First-principles data

## gamma AlTi, at 15 GPa
DFT (LDA) results
average volume per atom: 14 Å³ per atom

## Mo (Im-3m), +0.8% biaxial strain in the (001) plane
spline MEAM (force field) results
average volume per atom: 16 Å³ per atom
experiment: unstrained Mo (Im-3m): volume 15.58 Å³/atom (diffraction)

## WMoSi4 (P4/mmm)
DFT-PBEsol results
average volume per atom: 13 Å³ per atom

## barium copper selenide (BaCu$_2$Se$_2$) (I4/mmm), -1.5% biaxial strain in the (001) plane
MACE-MPA-0 (machine-learned potential) results
average volume per atom: 22 Å³ per atom
experiment: unstrained BaCu2Se2 (I4/mmm): volume 21.52 Å³/atom (diffraction)

## Lu (P63/mmc)
PET-OMAD-S (machine-learned potential) results
average volume per atom: 27 Å³ per atom
experiment: volume 29.50 Å³/atom (diffraction)

## ordered HgSe$_{0.25}$S$_{0.75}$ (P$\bar{4}$3m)
PET-OMAD-S (machine-learned potential) results
average volume per atom: 26 Å³ per atom

## lead silicide (Pb$_2$Si) (Fm$\bar{3}$m)
DFT-r2SCAN results
average volume per atom: 29 Å³ per atom

## B2 RuTi, at 4.5 GPa
DFT-PBEsol results
average volume per atom: 14 Å³ per atom
experiment: RuTi (Pm-3m) at ambient pressure: volume 14.47 Å³/atom (diffraction)

## fluorite-type Al$_2$Pt, +3% biaxial strain in the (110) plane
MEAM (force field) results
average volume per atom: 17 Å³ per atom
experiment: unstrained Al2Pt (Fm-3m): volume 17.20 Å³/atom (diffraction)

## AlB2-type NbB2 (P6/mmm), at 8 GPa
DFT (LDA) results
average volume per atom: 9 Å³ per atom

## AlCo2Ag (P4/mmm)
MACE-MPA-0 (machine-learned potential) results
average volume per atom: 13 Å³ per atom

## rock-salt KBr (Fm-3m), at 1.5 GPa
r2SCAN+D3(BJ) results
average volume per atom: 32 Å³ per atom
experiment: KBr (Fm-3m) at ambient pressure: volume 35.69 Å³/atom (diffraction)

## rock-salt CTi
MEAM (force field) results
average volume per atom: 11 Å³ per atom
experiment: volume 10.13 Å³/atom (diffraction)

## Al$_2$O$_4$Zn spinel (Fd$\bar{3}$m), +0.8% uniaxial strain along [001]
rigid-ion Morse (force field) results
average volume per atom: 9 Å³ per atom
experiment: unstrained Al2O4Zn (Fd-3m): volume 9.44 Å³/atom (diffraction)

## 3C-GaP, -2.4% biaxial strain in the (001) plane
PET-OMAD-S (machine-learned potential) results
average volume per atom: 20 Å³ per atom
experiment: unstrained GaP (F-43m): volume 20.24 Å³/atom (diffraction)

## perovskite F$_3$KMg (Pm$\bar{3}$m), at 9 GPa
PBEsol+D3(BJ) results
average volume per atom: 11 Å³ per atom
experiment: F3KMg (Pm-3m) at ambient pressure: volume 12.67 Å³/atom (diffraction)